First-principles data

A C_N center (site 4 of 5) in ordered Sc0.4In0.4Ga0.2N (space group Cm, #8) (substitution level 1/15) was studied in r²SCAN, where its a-axis lattice constant equals 10.50 Å, its b equals 3.219 Å, its lattice parameter c equals 7.825 Å, its ⟨d_NN⟩ (dopant site, 6-fold coordination) equals 2.287 Å and its ΔV_atom/V_atom equals 0.898 %. Within GGA-PBEsol, a Cd_Al center in LiAlH4 (space group P-43m, #215) (substitution level 1/8) is found to have an a-axis lattice constant of 4.043 Å, a ⟨d_NN⟩ (dopant site, 4-fold coordination) of 1.798 Å and a ΔV_atom/V_atom of 1.155 %. Within PBE+D3(BJ), ordered MoSe0.75S1.25 (space group Cm, #8) is found to have an a-axis lattice constant of 25.30 Å, a b of 3.196 Å, a lattice parameter c of 5.526 Å and a conventional-cell β of 102.0 deg. ZrPCl (space group P3m1, #156) (+0.8% biaxial strain in the (0001) plane) was studied in PBE+D3(BJ), where its a-axis lattice constant equals 3.691 Å and its lattice parameter c equals 5.903 Å. Within GGA-PBEsol, CsLaS2 (space group R-3m, #166) is found to have an a-axis lattice constant of 4.285 Å and a lattice parameter c of 23.78 Å. Experiment gives it a = 4.306, c = 24.08 Å (α-NaFeO2 type, X-ray diffraction). GeSb2S4 (space group R3m) was studied in rVV10, where its a-axis lattice constant equals 3.926 Å and its lattice parameter c equals 38.20 Å. Li2CuO2 (space group Immm, #71) was studied in DFT-LDA, where its a-axis lattice constant equals 2.835 Å, its b equals 3.624 Å, its lattice parameter c equals 9.039 Å, its calculated density equals 3.913 g/cm3, its ⟨d_NN⟩ equals 1.906 Å and its shortest interatomic distance equals 1.901 Å. In the lab, it shows a = 2.863, b = 3.662, c = 9.393 Å (diffraction, on the paper's own axes) and a density of 3.68 g/cm³ (single crystal, X-ray diffraction). A Ga_Si center in NbSiC2 (space group P63mc, #186) (substitution level 1/8) was studied in GGA-PBEsol, where its a-axis lattice constant equals 3.232 Å, its lattice parameter c equals 10.89 Å, its ⟨d_NN⟩ (dopant site, 4-fold coordination) equals 2.066 Å and its ΔV_atom/V_atom equals 1.226 %. Within GGA-PBE, a Sb_W center in hexagonal WN (space group P-6m2, #187) (25% Sb doping) is found to have an a-axis lattice constant of 2.981 Å, a lattice parameter c of 3.007 Å, a ⟨d_NN⟩ (dopant site, 6-fold coordination) of 2.392 Å and a ΔV_atom/V_atom of 11.27 %. A (100) film of TaW (about 11 Å thick) was studied in DFT-LDA, where its a-axis lattice constant equals 4.466 Å, its b equals 4.542 Å, its ⟨d_NN⟩ equals 2.674 Å and its thickness between the outermost atoms equals 9.426 Å. InAl4 (space group I4/mmm) was studied in GGA-PBE, where its a-axis lattice constant equals 2.968 Å, its lattice parameter c equals 21.22 Å, its calculated density equals 3.957 g/cm3, its ⟨d_NN⟩ equals 2.877 Å and its shortest interatomic distance equals 2.854 Å. Within GGA-PBE, CuGaW2O8 (space group P2) is found to have an a-axis lattice constant of 4.668 Å, a b of 5.728 Å and a lattice parameter c of 4.992 Å. Within r²SCAN, ordered Mg0.5Zn0.5O (space group P3m1, #156) is found to have an a-axis lattice constant of 3.261 Å, a lattice parameter c of 5.135 Å, a calculated density of 4.272 g/cm3, a ⟨d_NN⟩ of 1.972 Å and a shortest interatomic distance of 1.962 Å. Within GGA-PBEsol, a Hf_Y center in YScInN3 (space group Imm2, #44) (substitution level 1/5) is found to have an a-axis lattice constant of 3.290 Å, a b of 4.657 Å, a lattice parameter c of 9.798 Å, a ⟨d_NN⟩ (dopant site, 6-fold coordination) of 2.235 Å and a ΔV_atom/V_atom of -1.569 %. PdZnAl4 (space group I222, #23) (-1.2% biaxial strain in the (100) plane) was studied in GGA-PBE, where its a-axis lattice constant equals 4.961 Å, its b equals 6.162 Å and its lattice parameter c equals 6.296 Å. Within GGA-PBE, ordered In0.5Ga0.5N (space group Pmc21, #26) is found to have an a-axis lattice constant of 3.382 Å, a b of 5.914 Å, a lattice parameter c of 5.515 Å, a calculated density of 6.399 g/cm3, a ⟨d_NN⟩ of 2.023 Å and a shortest interatomic distance of 1.964 Å. Within GGA-PBEsol, alpha-quartz SiO2 (space group P3121) is found to have an a-axis lattice constant of 4.950 Å and a lattice parameter c of 5.442 Å. Experiment gives SiO2 (P3121) a = 4.913 Å (low quartz (α-quartz)). Within r²SCAN, a Br_Se center (next to 3 Cd and 1 Zn) in ordered Cd0.5Zn0.5Se (space group P3m1, #156) (substitution level 1/18) is found to have an a-axis lattice constant of 4.183 Å, a lattice parameter c of 6.899 Å, a ⟨d_NN⟩ (dopant site, 4-fold coordination) of 2.810 Å and a ΔV_atom/V_atom of 1.576 %. Within GGA-PBEsol, Sc2V (space group P-6m2, #187) is found to have an a-axis lattice constant of 4.692 Å, a lattice parameter c of 2.995 Å, a calculated density of 4.096 g/cm3, a ⟨d_NN⟩ of 2.804 Å and a shortest interatomic distance of 2.709 Å. orthorhombic NaTaO3 (space group Pnma) was studied in GGA-PBE, where its a-axis lattice constant equals 5.584 Å, its b equals 7.861 Å, its lattice parameter c equals 5.528 Å, its calculated density equals 6.897 g/cm3, its ⟨d_NN⟩ equals 2.086 Å and its mean bond length at the Ta site for 6-fold coordination equals 1.998 Å. Experimentally, NaTaO3 (Pnma) has a = 5.494, b = 7.751, c = 5.513 Å (diffraction, on the paper's own axes) and a density of 7.127 g/cm³ (single crystal). Within r²SCAN, an In_Pb center in tetragonal PbTiO3 (space group P4mm, #99) (16.7% In doping) is found to have an a-axis lattice constant of 3.846 Å, a lattice parameter c of 4.439 Å, a ⟨d_NN⟩ (dopant site, 8-fold coordination) of 2.582 Å and a ΔV_atom/V_atom of 0.623 %. Ge2Si3C3Sn2 (space group Cm, #8) was studied in GGA-PBEsol, where its a-axis lattice constant equals 6.218 Å, its b equals 3.590 Å and its lattice parameter c equals 15.03 Å. Within GGA-PBEsol, a Ge_Sb center in ordered AlP0.25As0.5Sb0.25 (space group Pm, #6) (substitution level 1/4) is found to have an a-axis lattice constant of 6.668 Å, a b of 3.966 Å, a lattice parameter c of 7.066 Å, a ⟨d_NN⟩ (dopant site, 4-fold coordination) of 2.466 Å and a ΔV_atom/V_atom of -1.395 %. Within r²SCAN, a Ca_Sc center (next to 1 Cu, 3 Ir and 4 Zn) in Sc4IrCuZn2 (space group R-3m, #166) (substitution level 1/16) is found to have an a-axis lattice constant of 4.651 Å, a lattice parameter c of 22.74 Å, a ⟨d_NN⟩ (dopant site, 8-fold coordination) of 2.949 Å and a ΔV_atom/V_atom of 1.296 %. A Sb_W center (next to 4 Se, 2 Te and 2 W) in ordered W0.75Mo0.25SeTe (space group Pm, #6) (substitution level 1/6) was studied in r2SCAN+rVV10, where its a-axis lattice constant equals 6.228 Å, its b equals 3.501 Å, its lattice parameter c equals 13.98 Å, its ⟨d_NN⟩ (dopant site, 8-fold coordination) equals 2.935 Å and its ΔV_atom/V_atom equals 2.383 %. Within GGA-PBE, ordered AlIn0.5Ga0.5O3 (space group P-3m1, #164) is found to have an a-axis lattice constant of 3.191 Å and a lattice parameter c of 11.96 Å. K4NaCl5 (space group I4/m) was studied in GGA-PBEsol, where its a-axis lattice constant equals 9.631 Å, its lattice parameter c equals 6.135 Å, its calculated density equals 2.081 g/cm3, its ⟨d_NN⟩ equals 2.951 Å and its shortest interatomic distance equals 2.879 Å. An In_Sn center in chalcopyrite BeSnAs2 (25% In doping) was studied in r²SCAN, where its a-axis lattice constant equals 5.587 Å, its lattice parameter c equals 11.37 Å, its ⟨d_NN⟩ (dopant site, 4-fold coordination) equals 2.624 Å and its ΔV_atom/V_atom equals -0.286 %. Within GGA-PBEsol, C substituting for N (next to 6 Al) in Al3GaN4 (space group Pm-3m) (1 in 16) is found to have an a-axis lattice constant of 4.112 Å, a ⟨d_NN⟩ (dopant site, 6-fold coordination) of 2.054 Å and a ΔV_atom/V_atom of 0.999 %. Within GGA-PBEsol, Ag2O3 (space group Fdd2, #43) is found to have an a-axis lattice constant of 10.44 Å, a b of 12.82 Å, a lattice parameter c of 3.684 Å, a calculated density of 7.105 g/cm3, a ⟨d_NN⟩ of 1.978 Å and a shortest interatomic distance of 1.956 Å. In the lab, it shows a = 10.49, b = 12.869, c = 3.664 Å (diffraction, on the paper's own axes) and a density of 7.084 g/cm³. alpha-AgGaO2 (space group R-3m, #166) was studied in r²SCAN, where its a-axis lattice constant equals 2.991 Å, its lattice parameter c equals 18.63 Å, its calculated density equals 7.232 g/cm3, its ⟨d_NN⟩ equals 2.024 Å and its shortest interatomic distance equals 1.998 Å. In experiments on AgGaO2 (R-3m), a = 2.989, c = 18.534 Å (3-layer polytype, powder). Within r²SCAN, PdNiSi (space group P31m) is found to have an a-axis lattice constant of 6.074 Å and a lattice parameter c of 3.511 Å.